We ran DFT (PBEsol) on Fe7Pt3PdNi3 in #99 and found that its volume is 12.3 Å³ per atom.
We ran DFT-LDA on NbCdI4 in #12 and found that its volume is 31.3 Å³ per atom.
As measured, C8H14O4 (P1) has a volume of 8.53 Å³/atom (296 K, diffraction). When C8H14O4 in P1 is calculated with rVV10, the volume is 8.1 Å³ per atom.
When ZrTi4Ir in #12 is calculated with BEEF-vdW, the volume is 17.3 Å³ per atom.
We ran r2SCAN meta-GGA on Au7AgCoSn3 in Imm2 and found that its volume is 18.5 Å³ per atom.
We ran MACE-MPA-0 (machine-learned potential) on Cu4MnTe3Se in #8 and found that its volume is 23.0 Å³ per atom.
We ran MS0 on ordered Mo3Sn0.5Si0.5 in #123 and found that its volume is 15.6 Å³ per atom.
As measured, unstrained InSb (F-43m) has a volume of 34.12 Å³/atom (diffraction). When InSb in Cmcm (+1% biaxial strain in the (100) plane) is calculated with DFT-LDA, the volume is 27.6 Å³ per atom.
We ran r2SCAN+SOC on Ti3MoZn2 in Cmmm and found that its volume is 15.5 Å³ per atom.
When WNi5PtCu5 in Cm (at 10 GPa) is calculated with EAM (force field), the volume is 11.1 Å³ per atom.
Measurements on MgTa2O6 (P42/mnm) find a volume of 11.38 Å³/atom (diffraction). We ran MACE-MPA-0 (machine-learned potential) on trirutile MgTa2O6 and found that its volume is 11.8 Å³ per atom.
When Cd2HgO3 in #44 is calculated with GAM, the volume is 18.2 Å³ per atom.